When CuNCO (Cm) (+3.6% uniaxial strain along [010], other dimensions held) is calculated with HSE (remark: doubtful), the hole mass (harmonic mean over directions) is 3.125 m_e.
When orthorhombic ScMnSn (Pnma) is calculated with GGA-PBEsol, the formation energy is -0.32 eV/atom.
When W2Co (Cmcm) is calculated with HSE, the density of states within about 0.2 eV of the Fermi level is 0.403 states/eV per atom.
When monoclinic LuNbS₄ (C2/c) is calculated with GGA-PBEsol, the formation energy is -1.31 eV/atom.
When LiZrRhGe (F-43m) is calculated with HSE, the lowest optical phonon at the zone centre (negative if imaginary) is 181.6 cm⁻¹.
We ran SOGGA11 on MgZrSe2 (P63/mmc) (remark: doubtful: the gap is so narrow that the bands may be inverted) and found that its electron effective mass is 0.51 m_e.
We ran GGA-PBEsol on cubic NaIn₃ (Pm3̄m) (remark: doubtful) and found that its density of states within about 0.2 eV of the Fermi level is 0.540 states/eV per atom and its mean Fermi velocity is 9.011 10⁵ m/s.
We ran r²SCAN on PbSi4C4Sn (Cm) (remark: doubtful: it includes the strain energy of another functional's geometry) and found that its formation energy is 0.45 eV/atom.
We ran r²SCAN on tetragonal CrPd₉Au₂ (P4/mmm) and found that its density of states within about 0.4 eV of the Fermi level is 1.160 states/eV per atom, its spin polarisation near the Fermi level is 19.39 % and its largest spin moment on one atom is 3.339 μB.
When trigonal Ti₃S₄Te₂ (P3̄m1) is calculated with PBEsol+DMFT, the largest lasting moment of a d shell in the paramagnet is 0.089 μB, the largest instantaneous moment of a d shell is 1.516 μB and the mass enhancement of the quasiparticles is 1.080.
We ran rev-vdW-DF2 on trigonal Ta₂Re₂S₅Te₃ (P3m1) and found that its density of states within about 0.4 eV of the Fermi level is 0.706 states/eV per atom.
When NiNbGe2 (P4/nmm) (spins alternating (110) planes) is calculated with GGA-PBEsol, the volume is 14.6 Å³/atom.
When cubic uranium trioxide (UO₃) (Pm3̄m) is calculated with LDA+U, the energy relative to the P212121 structure is 42.14 meV/atom.
We ran GGA-PBEsol on tetragonal Ba₂SeH₂ (I4/mmm) (uniaxial [100] strain of -1.6%) and found that its electron effective mass is 0.45 m_e.
When tetragonal NbNi₂ (I4/mmm) is calculated with RPA@r2SCAN, the formation energy is -0.24 eV/atom.
We ran r²SCAN on marcasite FeTe2 (Pnnm) and found that its volume is 21.1 Å³/atom. When FeTe2 (Pnnm) is measured, the volume is 21.44 Å³/atom (diffraction).
When monoclinic C₄H₁₀ (P2₁/c) (under an applied pressure of 1 GPa) is calculated with mTASK (remark: doubtful), the electron effective mass is 1.99 m_e.
We ran HSE on rhombohedral Ge₄SiC₃ (R3m) and found that its calculated band gap is 0.00 eV.
When monoclinic Ba₅SnS₆ (C2/m) (under biaxial strain of +3% in the (100) plane, other dimensions fixed) is calculated with GGA-PBEsol (remark: doubtful: two programs disagree under PBEsol), the energy relative to the unstrained cell is 16.80 meV/atom.
We ran r²SCAN on rhombohedral CdSc₂SnO₆ (R3) (uniaxial [0001] strain of -1%) and found that its mean transverse strain is 0.255 %.
We ran HISS+SOC on monoclinic Zr₂Nb₂Ge₃ (C2/m) ((001)-plane biaxial strain: +2.25%) and found that its calculated band gap is 0.00 eV.
We ran PBEsol+DMFT on ReNiSn (P-43m) (at 15 GPa) and found that its largest lasting moment of a d shell in the paramagnet is 0.051 μB, its largest instantaneous moment of a d shell is 1.012 μB and its mass enhancement of the quasiparticles is 1.069.
When tetragonal Sc₂TiIn (P4/mmm) (at the lattice parameters of Sc₂ZrIn) is calculated with r²SCAN, the elastic constant C13 is 52.71 GPa, the elastic constant C33 is 67.55 GPa, the elastic constant C44 is 68.70 GPa, the Poisson's ratio (Hill average) is 0.258, the longitudinal speed of sound in a polycrystal is 4.762 km/s and the transverse speed of sound in a polycrystal is 2.721 km/s.
We ran vdW-DF on S (P21/c) (at 4 GPa) and found that its calculated band gap is 1.99 eV. Measurements on S (native sulfur, Fddd) at ambient pressure find a band gap of 2.6 eV (approximate).